DFT results

r2SCAN gives Cu2InAlO4 in C2/m a bulk elastic modulus of 159 GPa.
r2SCAN+D3(BJ) predicts that KLiSO4 in I-4, No. 82 (cell parameters taken from LiAgSO4) has a lowest zone-center optical phonon frequency (negative if imaginary) of -96.45 1/cm, an orientationally averaged electronic relative permittivity ε_r,∞ of 2.158, a directionally averaged long-wavelength refractive index of 1.469 and an optical birefringence (extraordinary minus ordinary) of -0.003. In the lab, unstrained KLiSO4 (II, P63) shows a size of the birefringence of 0.0006 (at 546.1 nm). In the lab, unstrained KLiSO4 (P63) shows a refractive index of 1.4723 (at 589 nm, in the basal plane, 298 K).
PET-OMat-S+D3(BJ) (machine-learned potential) gives Ga8P3As4Sb in Pm, No. 6 a volume per atom of 22.5 A^3/atom.
HSE06 predicts that Cd3Zn4Se7 in R3m has a calculated bandgap of 1.71 eV.
r2SCAN gives Ti2CGe MAX phase in P63/mmc (+1% biaxial strain in the (10-10) plane) a calculated bandgap of 0.00 eV. Experiment gives unstrained Ti2CGe (P63/mmc) a band gap of 0 eV (a metal, no gap).
DSH predicts that zinc-blende ZnTe ((111) biaxial strain, ε = +1.5%) has a calculated E_g^dir of 2.237 eV. When unstrained ZnTe (cubic, F-43m) is measured, the band gap is 2.2 eV (298 K).
r2SCAN-L gives Ca2PdNiZn in Imm2 (at 10 GPa) a density of states within about 0.2 eV of the Fermi energy of 0.449 states/eV per atom.
optB86b-vdW predicts that In4GaP2Sb3 in R3m (remark: doubtful: it includes the strain energy of another functional's geometry) has a ΔH_f of -0.08 eV per atom.
MS-PBEl gives PdRuHf2 in P4/mmm, No. 123 a density of states within about 0.2 eV of the Fermi energy of 0.698 states/eV per atom and a mean magnitude of the group velocity on the Fermi surface of 4.761 10⁵ m/s.
HSE06 predicts that hexagonal lanthanum sesquioxide in P-3m1, No. 164 has a calculated bandgap of 5.28 eV. In experiments on it, the band gap is 5.4 eV (single crystal, optical absorption edge).
MACE-MPA-0 (machine-learned potential) predicts that Rb3CsC4N4 in Fmm2, No. 42 has a volume per atom of 27.5 A^3/atom.
SCAN gives MgGa2Se4 in Fd-3m (remark: doubtful: it includes the strain energy of another functional's geometry) a ΔH_f of -0.72 eV per atom.
HSE06 predicts that La2Al2SeS3 in Pm has an average Se nearest-neighbor distance of 2.415 Å and an average S nearest-neighbor distance of 2.529 Å.
SCAN predicts that Mg3CaSb2N6 in P1, No. 1 has a calculated bandgap of 1.85 eV.
vdW-DF gives Li2Ca2SeTeF2 in P4mm, No. 99 a ΔH_f of -2.51 eV per atom.
HSE06 predicts that Ba4Ge2SeS7 in P1 has a volume per atom of 28.7 A^3/atom.